{"compound": "ZrTiSnS6", "space_group": "P3m1", "method": "DFT-LDA", "directional harmonic mean hole mass ⟨1/mh*⟩⁻¹ [mₑ]": 0.797}
{"compound": "Rh2NiAl4", "space_group": "R-3m", "method": "DFT (PBEsol)", "lowest zone-center optical phonon frequency (negative if imaginary) [1/cm]": 106.8}
{"compound": "Pb2Ge5SeTe6", "space_group": "R3m", "method": "BEEF-vdW", "remark": "doubtful: it includes the strain energy of another functional's geometry", "E_f [eV atom⁻¹]": -0.14}
{"compound": "AuCd2AlTe4", "space_group": "I-42m", "method": "PBE0", "atomic volume [Å³/atom]": 32.5}
{"compound": "Rh4Sb4SeS3", "space_group": "R3", "method": "SevenNet-0 (machine-learned potential)", "elastic stiffness c44 [GPa]": 31.41, "Poisson's ratio νH in the Hill approximation": 0.382, "longitudinal acoustic velocity (polycrystalline average) [km/s]": 4.435, "S-wave velocity of the polycrystalline material [km/s]": 1.941, "elastic Debye temperature θD [K]": 243.2}
{"compound": "CoCuAl5", "space_group": "R3m", "method": "EAM (force field)", "remark": "doubtful: it relaxed to a cell whose proportions differ from the given one's by over 8%", "bulk elastic modulus [GPa]": 92}
{"compound": "CdHgZn4Se6", "space_group": "P3m1", "method": "PET-OMAD-S+D3(BJ) (machine-learned potential)", "bulk elastic modulus [GPa]": 62}
{"compound": "Ba2Lu2Se5", "space_group": "Ima2", "method": "SevenNet-0 (machine-learned potential)", "remark": "without LO-TO splitting", "highest optical phonon frequency at Γ [1/cm]": 219}
{"compound": "V2AgO6", "space_group": "P-1", "system": "P = 8 GPa", "method": "HLE17", "net spin moment [μB per atom]": 0.02}
{"compound": "Li2SrNb2O7", "space_group": "I4/mmm", "system": "under biaxial strain of +0.5% in the (001) plane", "method": "DFT (PBEsol)", "atomic volume [Å³/atom]": 11.7, "measured": "unstrained Li2SrNb2O7 (I4/mmm): volume 11.76 Å³/atom (diffraction)"}
{"compound": "Ti2S", "space_group": "P63/mmc", "method": "r²SCAN+SOC", "E_f [eV atom⁻¹]": -1.11}
{"compound": "C16H11N3", "space_group": "P-1", "system": "at 2 GPa", "method": "PBE0", "computed Eg [eV]": 3.05}
{"compound": "C4H12Cl2CuN20", "space_group": "P4nc", "method": "rVV10", "modulus of rigidity (Hill average) [GPa]": 9.79, "Young's modulus (Voigt–Reuss–Hill average) [GPa]": 25.70, "elastic stiffness c11 [GPa]": 35.49, "elastic stiffness c12 [GPa]": 25.27, "elastic stiffness c13 [GPa]": 14.11, "elastic stiffness c33 [GPa]": 31.09}
{"compound": "Rh2CuNiAl2", "space_group": "Cmmm", "method": "PET-OMat-S (machine-learned potential)", "S-wave velocity of the polycrystalline material [km/s]": 2.444, "elastic Debye temperature θD [K]": 326.2}
{"compound": "YPd5Se", "space_group": "P4/mmm", "method": "HSE06 hybrid DFT", "DOS near EF (about ±0.2 eV) [states/eV per atom]": 0.346}
{"compound": "Mn2Rh3Ge", "space_group": "P-3m1", "method": "SevenNet-0 (machine-learned potential)", "elastic stiffness c44 [GPa]": 41.42, "Poisson's ratio νH in the Hill approximation": 0.386, "longitudinal acoustic velocity (polycrystalline average) [km/s]": 4.878, "S-wave velocity of the polycrystalline material [km/s]": 2.101, "elastic Debye temperature θD [K]": 292.7}